DFT results

| compound | space group | theory | mean atomic volume [Å3/atom] | measured |
|---|---|---|---|---|
| BaCuFTe | P4/nmm | r2SCAN+D4 | 23 | - |
| BIn2O12P3 | P63/m | SCAN | 13 | volume = 12.42 Å³/atom (293 K, diffraction) |